Crystal & Space group & System & Method & Remark & Result & measured \\
\hline
nickel digermanide & Cmce, no. 64 & +2% equibiaxial strain in (001) & PBEsol & doubtful & strain-induced change in total energy 8.585 meV/atom & - \\
ordered Al$_{0.75}$Ga$_{0.25}$N & P3m1, no. 156 & at p = 1.5 GPa & PBE & - & m$_{h}$* (harmonic average over directions) 0.778 m_0 & - \\
AsAlN2 & P3m1 & on the lattice of InAlN2 & RPBE & - & theoretical E$_{g}$ 0.0 eV & - \\
Ga4PBi2Sb & I-42m & at 1 GPa & PBEsol & - & lattice constant a 5.994 Å; lattice constant c 12.04 Å; crystal density 6.522 g/cm3; mean distance to the closest neighbouring atom 2.494 Å; d$_{min}$(Bi–first shell) 2.681 Å; longest Bi bond length in the first coordination shell 2.681 Å & - \\
wurtzite aluminum arsenide & - & +2% equibiaxial strain in (0001) & PBE & - & strain-induced change in total energy 8.514 meV/atom; average of the two in-plane principal stresses (tension taken as positive) 2.868 GPa & - \\
rock-salt SnSe & Fm-3m & - & PBEsol & - & mean atomic volume 26 A^3/atom & volume 27.27 Å³/atom (diffraction) \\
V2HfCN2 & I4/mmm & - & SCAN & doubtful: it includes the strain energy of another functional's geometry & formation energy from the elements -1.0 eV atom⁻¹ & - \\
MoO2Br2 & - & sheet, -0.5% biaxial strain in its plane & HSE06@PBE & - & CBM depth below vacuum 5.1 eV & - \\
Nb$_{3}$MoS$_{7}$Se & P3m1, no. 156 & +0.5% equibiaxial strain in (0001) & LDA & doubtful & density of electronic states g(E) within roughly 0.4 eV on either side of the Fermi level 0.540 states/eV per atom & - \\
Mg$_{2}$CdZnSe$_{4}$ & P4/mmm, no. 123 & -1.5% equibiaxial strain in (110) & SevenNet-0 (machine-learned potential) & - & strain-induced change in total energy 3.563 meV/atom; average of the two in-plane principal stresses (tension taken as positive) -1.792 GPa & - \\
TiN & P63/mmc & on the lattice of ZrN & RPBE & - & theoretical E$_{g}$ 0.0 eV & unstrained TiN (phase not stated): band gap 0 eV (metallic, no gap) \\
calcite-type VBO3 & R-3c & -0.5% biaxial strain in the (0001) plane & SCAN & - & net magnetization 0.4 Bohr magnetons per atom & unstrained VBO3 (R-3c): saturation moment per atom 0.362 μB (single crystal, static magnetisation) \\